{"formula": "TiIrSi", "sg": "Pnma", "case": "+2.4% uniaxial strain along [010]", "xc": "DFT (PBEsol)", "a-axis length [Å]": 6.160, "lattice parameter b [Å]": 3.937, "lattice parameter c [Å]": 7.135, "calculated density [g/cm^3]": 10.29, "mean nearest-neighbour distance [Å]": 2.470, "minimum first-shell distance around Si [Å]": 2.374}
{"formula": "ZrO2", "sg": "Pbcn", "experimental value": "ZrO2 (monoclinic, P21/c): smallest direct gap 5.3 eV (electron energy loss spectroscopy)", "xc": "HSE06@PBE", "computed minimum direct band gap [eV]": 6.289}
{"formula": "BaLu2Co2O7", "sg": "C2/m, no. 12", "xc": "PBE+U", "enthalpy of formation [eV atom⁻¹]": -2.73}
{"formula": "Na2MnCl4", "sg": "Pbam, no. 55", "case": "nonmagnetic calculation", "experimental value": "Na2MnCl4 (Pbam): a = 6.93, b = 11.86, c = 3.86 Å (diffraction, on the paper's own axes); Na2MnCl4 (Sr2PbO4 type, Pbam): density 2.54 g/cm³ (single crystal, X-ray density)", "xc": "DFT (PBE)", "a-axis length [Å]": 6.751, "lattice parameter b [Å]": 11.86, "lattice parameter c [Å]": 3.677, "calculated density [g/cm^3]": 2.738, "mean nearest-neighbour distance [Å]": 2.483}